Computed values

Compound; Space group; Case; measured; Functional; Remark; Result
MgAgAs-type ScAuSn; -; -; -; PBEsol; without LO-TO splitting; maximum zone-center phonon frequency (no LO-TO splitting) 208 cm^-1
Ti6ZnSi; No. 200; -; -; r²SCAN; -; "e-ph coupling constant 0.657; 300 K electron mean free path 1.828 nm"
AgPbSb; F-43m; -; -; PBEsol; -; mean atomic volume 26.6 Å^3/atom
LaHgHfBi3; No. 11; -; -; optB88-vdW; -; formation energy per atom -0.38 eV per atom
W5Mo4; No. 139; at 5 GPa; -; PBEsol; -; near-Fermi-level density of states (DOS, window half-width ≈ 0.2 eV) 0.512 states/eV per atom
LaRhP; I41md; -2.4% uniaxial strain along [110]; -; HSE06; -; lowest q = 0 optical phonon frequency ν_opt (minus sign if imaginary) 86.32 cm^-1
LaPdAuAg; No. 160; -; -; r2SCAN+SOC; -; theoretical band gap 0.00 eV
MoB4 (molybdenum tetraboride); No. 194; -; -; r²SCAN; -; incompressibility 289 GPa
Na2Cu2ZrO4; C2/m; -; -; r²SCAN; doubtful; hole conductivity effective mass (directional harmonic mean) 2.322 m_e
MgHgTe2; No. 31; -; -; LDA; without LO-TO splitting; maximum zone-center phonon frequency (no LO-TO splitting) 267 cm^-1
Cs2Au6Se3S; Cm; -; -; optB86b-vdW; doubtful: it includes the strain energy of another functional's geometry; formation energy per atom -0.43 eV per atom
Be4Te3Se; Amm2; +1% biaxial strain in the (010) plane; -; r²SCAN; -; mean atomic volume 22.5 Å^3/atom
BaRh3B2; No. 191; -1% biaxial strain parallel to (0001); -; r2SCAN+SOC; -; theoretical band gap 0.00 eV
Ba2GeO4 (barium orthogermanate); No. 139; +1% [001] uniaxial strain; -; HISS; -; lowest q = 0 optical phonon frequency ν_opt (minus sign if imaginary) 106.8 cm^-1
1T-vanadium diselenide; -; +1.6% biaxial strain parallel to (0001); -; HSE06+D3(BJ); -; theoretical band gap 0.00 eV
In3Al5P6Sb2; No. 160; -; -; PET-MAD-S 1.6 (machine-learned potential); -; formation energy per atom -0.43 eV per atom
Cd3Te2Se; No. 8; -; -; HSE06; -; "maximum zone-centre phonon frequency ω_max of the modelled cell 174.2 cm^-1; mixing energy relative to CdSe and CdTe in the R3m structure 13.29 meV per atom"
Pt5Au; No. 123; -; -; PBEsol; -; mean atomic volume 15.3 Å^3/atom
BeSe (beryllium selenide); No. 129; uniaxially strained by +1% along [100], zero transverse strain; -; GFN1-xTB (tight binding); -; lowest q = 0 optical phonon frequency ν_opt (minus sign if imaginary) 102.9 cm^-1
Al2InGaAsSb3; No. 38; -; -; AM05; -; Debye temperature from elastic constants 255.3 K
GeBi2Te4; No. 166; -; a = 4.323 Å (trigonal), density = 7.54 g/cm³ (hexagonal, experimental density); r2SCAN+rVV10; -; "cell parameter a 4.333 Å; unit-cell parameter c 41.97 Å; mass density 7.306 g/cc; mean nearest-neighbour (NN) spacing 3.026 Å; minimum distance from Te to its nearest neighbors 2.997 Å; d_max from Te to its first coordination shell 3.260 Å"
BiMoN3; No. 63; -3% biaxial strain parallel to (001); -; HSE06; -; "cell parameter a 3.399 Å; b 13.05 Å; unit-cell parameter c 6.239 Å; mass density 8.325 g/cc; mean nearest-neighbour (NN) spacing 1.909 Å; minimum distance from Mo to its nearest neighbors 1.792 Å"
CaTe3; No. 41; -; -; LDA; -; mean atomic volume 30.6 Å^3/atom
Fe2Si; P-3m1; +0.5% biaxial strain in the (0001) plane; -; PBEsol; -; magnetic moment per atom 0.67 μ_B/atom
SrAl4O7 (strontium dialuminate); No. 15; -; volume = 13.03 Å³/atom (diffraction); SCAN+rVV10; -; mean atomic volume 13.0 Å^3/atom
In2O3 (indium oxide); No. 148; -; In2O3 (Ia-3): optical gap = 3.75 eV (direct, undoped); r²SCAN; -; theoretical band gap 1.81 eV
RbBaAs; No. 194; lattice fixed to that of KBaAs; -; evGW@r2SCAN; -; theoretical minimum direct energy gap 1.814 eV
NiCuAl2; No. 160; -; -; EAM (force field); doubtful: it relaxed to a cell whose proportions differ from the given one's by over 8%; lowest q = 0 optical phonon frequency ν_opt (minus sign if imaginary) 64.64 cm^-1
CsRb2Bi; Fm-3m; -; -; HSE06; -; theoretical minimum direct energy gap 0.821 eV
Ti6Ga2N; No. 139; -; -; r²SCAN; -; near-Fermi-level density of states (DOS, window half-width ≈ 0.2 eV) 1.026 states/eV per atom
RbLi2Sb; R-3m; -; -; WC; -; "elastic constant C13 1.35 GPa; elastic constant C33 26.60 GPa; elastic constant C44 5.86 GPa; Poisson's ratio (Voigt–Reuss–Hill average) 0.195"
Ac2NTeI; No. 12; -; -; PBEsol; doubtful; "mean clamped-ion dielectric constant 6.969; mean long-wavelength refractive index 2.640"